Calculated properties

When Li2Pd2Ge (R-3m) is calculated with r²SCAN, the cell volume per atom is 13.8 Å^3/atom. When Ho$_{4}$Zr$_{3}$O$_{12}$ (P-1) is calculated with r²SCAN, the cell volume per atom is 13.1 Å^3/atom. When D022-TiGa$_{3}$ (I4/mmm) is calculated with r²SCAN, the cell volume per atom is 15.4 Å^3/atom. Experimentally, TiGa3 (I4/mmm) has a volume of 15.67 Å³/atom (diffraction). We ran r²SCAN on Cu$_{2}$ZnSnTe$_{2}$Se$_{2}$ (C2) and found that its cell volume per atom is 25.8 Å^3/atom. When Li$_{4}$Ca$_{3}$P$_{4}$ (Immm) is calculated with r²SCAN, the cell volume per atom is 17.8 Å^3/atom. We ran r²SCAN on Cd3SiO5 (P4/nmm) and found that its cell volume per atom is 12.9 Å^3/atom. When Hf$_{2}$ZrC$_{2}$ (C2/m) is calculated with r²SCAN, the cell volume per atom is 15.2 Å^3/atom. When Fe$_{6}$Ga$_{2}$B (Fm-3m) is calculated with r²SCAN, the cell volume per atom is 11.8 Å^3/atom. We ran r²SCAN on Sc$_{6}$NbO$_{12}$ (R-3) and found that its cell volume per atom is 11.4 Å^3/atom. When KMgH3 (Pm-3m) is calculated with r2SCAN+rVV10, the cell volume per atom is 12.6 Å^3/atom. Experimentally, KMgH3 (Pm-3m) has a volume of 13.04 Å³/atom (diffraction). When ordered Sc$_{0.5}$In$_{0.5}$N (Pna2$_{1}$) is calculated with HSE06, the cell volume per atom is 14.8 Å^3/atom. We ran r²SCAN on TiFe$_{4}$Ni$_{15}$ (P4/mmm) and found that its cell volume per atom is 11.0 Å^3/atom. We ran r²SCAN on Mo$_{2}$CoBe$_{3}$ (P6$_{3}$/mmc) and found that its cell volume per atom is 10.7 Å^3/atom. When LuCuS2 (P3m1) is calculated with HSE06+D3, the cell volume per atom is 19.0 Å^3/atom. In the lab, LuCuS2 (Pnma) shows a volume of 20.06 Å³/atom (diffraction). We ran r2SCAN+rVV10 on AgTa2Te4 (Pm) and found that its cell volume per atom is 25.7 Å^3/atom. We ran r²SCAN on Th$_{3}$Cu$_{2}$Ge$_{4}$ (C2/m) and found that its cell volume per atom is 21.1 Å^3/atom. When RuPt$_{8}$ (I4/mmm) is calculated with r²SCAN, the cell volume per atom is 15.3 Å^3/atom. When Mn$_{2}$Pt$_{9}$Sb (P4/mmm) is calculated with r²SCAN, the cell volume per atom is 15.5 Å^3/atom. When W2MoMn3B4 (Amm2) is calculated with r²SCAN, the cell volume per atom is 10.3 Å^3/atom. When Y$_{2}$ZrO$_{5}$ (Pnma) is calculated with r²SCAN, the cell volume per atom is 13.6 Å^3/atom. When SrRh$_{2}$Ga$_{5}$ (Immm) is calculated with r²SCAN, the cell volume per atom is 18.5 Å^3/atom. We ran PBEsol on SrCu$_{4}$Sn$_{2}$ (I4/mcm) and found that its cell volume per atom is 18.1 Å^3/atom. When Ir$_{3}$Cu (Pm-3m) is calculated with revTPSS, the cell volume per atom is 13.5 Å^3/atom. We ran r²SCAN on ordered Hg$_{0.25}$Zn$_{0.75}$O (Pmn2$_{1}$) and found that its cell volume per atom is 13.1 Å^3/atom.